Simulation summary

V3Mo4 (space group I4/mmm) was studied in r²SCAN, where its unit cell dimension a equals 3.077 Å, its unit-cell parameter c equals 21.51 Å, its mass per unit volume equals 8.751 g/cm³ and its mean nearest-neighbor separation equals 2.658 Å.

Within SevenNet-l3i5 (machine-learned potential), Fe<sub>7</sub>Ni<sub>3</sub> (space group #12) is found to have a formation energy from the elements of -0.04 eV atom⁻¹.

tetragonal zircon BVO (space group #141) (under biaxial strain of +1.6% in the (100) plane) was studied in MACE-MPA-0 (machine-learned potential), where its cell volume per atom equals 15.1 A^3/atom. As measured, unstrained BiVO4 (I41/amd) has a volume of 14.63 Å³/atom (diffraction).

Within PBEsol+DMFT, Na<sub>2</sub>CdMnCl<sub>6</sub> (space group #146) is found to have a calculated bandgap energy of 3.65 eV.

Within MS-PBEl, Ga<sub>3</sub>PBi<sub>2</sub> (space group #123) (lattice parameters set to In<sub>3</sub>PBi<sub>2</sub> values) is found to have an average DOS within approximately ±0.2 eV of the Fermi level of 0.496 states/eV per atom.

C<sub>12</sub>H<sub>6</sub>N<sub>2</sub>O<sub>2</sub>S<sub>2</sub> (space group #14) (pressurized to 6 GPa) was studied in HSE06+D3(BJ), where its calculated minimum direct band gap equals 1.398 eV and its hole eff. mass (directional harmonic avg.) equals 1.481 m0.

TaMoCo8Al2 (space group P3m1) was studied in PBEsol, where its average DOS within approximately ±0.4 eV of the Fermi level equals 1.301 states/eV per atom, its spin polarization near E<sub>F</sub> equals -7.49 %, its modulus of rigidity (Hill average) equals 94.83 GPa, its isotropic Young's modulus in the Voigt–Reuss–Hill (VRH) scheme equals 251.6 GPa, its elastic constant C<sub>11</sub> equals 409.0 GPa and its elastic constant C<sub>12</sub> equals 171.3 GPa.

PdPtNi<sub>4</sub>B<sub>2</sub> (space group #38) was studied in r²SCAN, where its average DOS within approximately ±0.2 eV of the Fermi level equals 0.618 states/eV per atom.

Cd<sub>2</sub>Be<sub>3</sub>Se<sub>5</sub> (space group #119) was studied in revTPSS, where its hole eff. mass (directional harmonic avg.) equals 0.348 m0.

NaCl (space group R3m) (+3% biaxial strain in the (11-20) plane, other dimensions held) was studied in PBEsol, where its E<sub>strain</sub> equals 4.115 meV per atom and its mean in-plane stress σ<sub>∥</sub> (positive = tensile) equals 0.975 GPa.

GaSiO<sub>3</sub> (space group #162) (shear strain of +2.25% between the [1-100] and [0001] directions) was studied in HSE06, where its calculated minimum direct band gap equals 5.394 eV, its hole eff. mass (directional harmonic avg.) equals 0.590 m0, its E<sub>strain</sub> equals 0.833 meV per atom and its stress in shear equals 1.028 GPa.

AuPdCo<sub>6</sub>In<sub>4</sub> (space group #156) was studied in MACE-MPA-0 (machine-learned potential), where its lowest q = 0 optical phonon frequency ν<sub>opt</sub> (minus sign if imaginary) equals 32.68 cm-1.

Within LDA, Cu<sub>3</sub>Ni<sub>3</sub>Cd<sub>2</sub> (space group #47) (lattice parameters set to Pt<sub>3</sub>Ni<sub>3</sub>Cd<sub>2</sub> values) is found to have an average DOS within approximately ±0.2 eV of the Fermi level of 0.680 states/eV per atom.

Within r²SCAN, Ag<sub>5</sub>SbSe<sub>4</sub> (space group #12) is found to have a mass per unit volume of 7.273 g/cm³, a mean nearest-neighbor separation of 2.671 Å, a unit cell dimension a of 16.85 Å, a b-axis lattice constant of 4.054 Å, a unit-cell parameter c of 6.731 Å and a conventional unit cell angle β of 104.0 °.

Within LDA, cubic BaZrO3 (space group Pm-3m) (-2% biaxial strain in the (110) plane) is found to have an average electron effective mass of 0.47 m0.

CCl<sub>3</sub>F<sub>3</sub>Si (space group #12) (pressurized to 1.5 GPa) was studied in HSE06+D3 (remark: without LO-TO splitting), where its highest Γ-point phonon frequency equals 1228 cm-1.